First-principles data

Formula	Space group	System	Theory	Remark	Result	lab value
Zn5CdS4Se2	P3m1	-	DFT-PBEsol	-	mean electron effective mass 0.13 m_e	-
rhombohedral lanthanum ferrite	-	-	vdW-DF-cx	-	net magnetic moment 0.58 μB/atom	LaFeO3 (orthorhombic perovskite, Pnma): saturation moment per atom = 0.0088 μB (single crystal, in a saturating field, weak ferromagnetic moment of canted antiferromagnet)
Sc3InO	Pmmm	-	MACE-MPA-0 (machine-learned potential)	-	shear modulus (Hill average) 50.46 GPa; Young's modulus (Hill average) 126.1 GPa; Poisson's ratio (Hill average) 0.250; longitudinal speed of sound in a polycrystal 5.595 km/s; transverse speed of sound in a polycrystal 3.232 km/s; elastic Debye temperature 405.6 K	-
Li2RbCsS2	P4mm	-	PET-MAD-S 1.6 (machine-learned potential)	without LO-TO splitting	highest zone-center phonon frequency 380 cm-1	-
Ca2BaSeO6	R-3	-	hybrid DFT (HSE06)	-	volume 14.1 Å³/atom	-
LaCuGa	Imm2	-	DFT (r2SCAN)	-	density of states within about 0.4 eV of the Fermi level 0.532 states/eV per atom; Drude plasma energy (mean over directions) 2.575 eV; resistivity times mean free path, ρλ (mean over directions) 29.22 10⁻¹⁶ Ω m²	-
alpha-gallium telluride	-	-	DFT (LDA)	-	calculated band gap 0.68 eV	band gap = 1.69 eV (298 K)
scandium phosphate (ScPO4)	P21/c	-	PET-OMAD-S (machine-learned potential)	-	bulk modulus 213 GPa	-
Zr3V3SiAs2	P-62m	-	DFT-PBEsol	-	volume 16.1 Å³/atom	-
Al3NAs2	I-4m2	at 4 GPa	LAK	-	volume 17.5 Å³/atom	-
RhAuMnHf	F-43m	-	DFT-PBEsol	-	largest spin moment on one atom 3.902 μB	-
Ag3La2Si	Pmm2	-	DFT (r2SCAN)	doubtful: it relaxed to a cell whose proportions differ from the given one's by over 8%	formation energy -0.41 eV/atom	-
NiZr3O	Cmcm	biaxially strained by -0.75% in the (010) plane	DFT (LDA)	-	density of states within about 0.2 eV of the Fermi level 0.695 states/eV per atom	-
hexagonal LiO	P63/mmc	+2% biaxial strain in the (11-20) plane, other dimensions held	HISS	-	calculated band gap 5.48 eV	unstrained LiO (P63/mmc): optical gap = 3.0 eV (powder, 295 K, UV/Vis diffuse reflectance)
Ru2TiGe	P4/mmm	-	DFT-PBEsol	without LO-TO splitting	highest zone-center phonon frequency 263 cm-1	-
MgZn5O6	P-3m1	+1% uniaxial strain along [0001]	DFT (r2SCAN)	-	volume 9.7 Å³/atom	-